Computed values

Crystal & Symmetry & Case & Method & Remark & Result & experiment \\
\hline
RbPdF6 & R-3m & - & DFT (PBEsol) & - & density of states within about 0.2 eV of the Fermi level 1.376 states/eV per atom; shear modulus (Hill average) 6.28 GPa; Young's modulus (Hill average) 16.68 GPa; elastic constant C11 29.57 GPa; elastic constant C12 13.47 GPa; elastic constant C13 7.09 GPa & - \\
K1 Li1 Te2 Zn1 & I$\bar{4}$m2, No. 119 & neutral Te on the Zn site (TeZn), 25-atom simulation cell, with respect to the elemental phases & HSE06 hybrid DFT & doubtful: it includes the strain energy of another functional's geometry & formation energy 2.57 eV & - \\
In1 Pt2 Ti2 & - & (100) film, approximately 7 Å thick, indexed in the ordered unit cell, with Pd on the outermost Pt sites & DFT (PBEsol) & - & density of states within about 0.2 eV of the Fermi level 1.132 states/eV per atom & - \\
Ag2 F5 H2 & Immm, No. 71 & (100)-oriented surface, 5.3 Å thin film & r2SCAN meta-GGA & - & distance between the film's outermost nuclei 3.898 Å; shortest distance between two atoms 1.022 Å & - \\
Mg1 O1 Sr3 & Pm$\bar{3}$m, No. 221 & neutral missing Sr atom (VSr), 40-atom simulation cell, with respect to the elemental phases & r2SCAN meta-GGA & doubtful & formation energy 1.27 eV & - \\
Al3 Ti4 & - & (0001) film, approximately 11 Å thick, with In on the outermost Al sites & DFT (PBEsol) & - & mean distance to the nearest neighbour 2.721 Å; height between the outermost atoms 9.667 Å; distance from a replaced site to the nearest atom of the rest of the film 2.835 Å & - \\
Fe4 Ga1 Ti5 & P4/mmm, No. 123 & - & SevenNet-0 (machine-learned potential) & - & formation energy -0.47 eV per atom & - \\
Hf1 S4 Sb1 & C2/m, No. 12 & - & r2SCAN+D3(BJ) & - & mean spacing of the layers 5.882 Å & - \\
Ti4MoAl3 & Cm & - & r2SCAN meta-GGA & - & density of states within about 0.4 eV of the Fermi level 0.775 states/eV per atom & - \\
Cu1 Ir1 Sr1 Zn1 & R3m, No. 160 & (11$\bar{2}$0)-oriented surface, 4.3 Å thin film & r2SCAN+SOC & - & surface energy 1.12 J/m² & - \\
Mo2Se3Te & Pm & neutral Mo vacancy (next to 2 Mo, 5 Se and 1 Te), 24-atom cell & DFT-LDA & - & density of states within about 0.4 eV of the Fermi level 0.281 states/eV per atom & - \\
Mg2 O3 Zn1 & I4/mmm, No. 139 & P replacing O (PO) (next to 2 Mg and 4 Zn), 1 out of 15 & PBEsol0 & doubtful & net spin moment of the cell 0.000 μB; largest spin moment on one atom 0.001 μB & - \\
Mg2Pd3As2 & C2/m & neutral As vacancy, 28-atom cell, from the pure elements & DFT (PBEsol) & - & formation energy 1.29 eV & - \\
Ra1 S2 & C2/c, No. 15 & - & DFT (PBEsol) & doubtful & hole mass (harmonic mean over directions) 1.537 m_e & - \\
Al4 Ni1 Rh2 Ru1 & P4mm, No. 99 & neutral missing Al atom (VAl) (next to 6 Al, 4 Rh and 4 Ru), 32-atom simulation cell & r2SCAN meta-GGA & - & density of states within about 0.4 eV of the Fermi level 0.391 states/eV per atom & - \\
KSrRhH6 & F-43m & (110) surface, 5.4 Å film & HSE06 hybrid DFT & - & electron affinity 1.11 eV & - \\
Mg6 Pd5 Sn1 & Immm, No. 71 & - & DFT (PBEsol) & - & formation energy -0.60 eV per atom & - \\
CaRuCuSi2 & - & (100) film, about 8 Å thick & DFT (PBEsol) & - & work function 3.97 eV & - \\
Ca2 Mo1 O5 & C2, No. 5 & - & PET-OMAD-S (machine-learned potential) & - & lowest optical phonon at the zone centre (negative if imaginary) 156.0 cm⁻¹ & - \\
rhombohedral lanthanum ferrite & - & - & HSE06 hybrid DFT & - & largest spin moment on one atom 4.250 μB & LaFeO3 (orthorhombic perovskite, Pnma): ordered moment 4.6 μB (for Fe) \\
S5 Se3 Ta1 W3 & Cm, No. 8 & neutral S on the Se site (SSe) (site 1 of 3), 24-atom simulation cell & r2SCAN+D3(BJ) & - & mean outward shift of the defect site's first shell of neighbours -0.022 Å; largest shift of a host atom 0.029 Å & - \\
Pd1 Pt1 Sb2 & P$\bar{3}$m1, No. 164 & - & r2SCAN meta-GGA & - & lattice constant a 4.131 Å; lattice constant c 5.631 Å & - \\
Br1 Cd1 Sb1 Sr1 & R$\bar{3}$m, No. 166 & Se replacing Sb (SeSb), 1 out of 8 & rev-vdW-DF2 & doubtful: the moment doesn't fit the electron count, so bands are partly filled on this k-mesh & calculated gap between filled and empty levels 0.000 eV & - \\
As1 S2 Sb2 & C2/m, No. 12 & Pt replacing Sb (PtSb) (3-fold site), 1 out of 12 & DFT-LDA & doubtful: it includes the strain energy of another functional's geometry & substitution energy 0.80 eV & - \\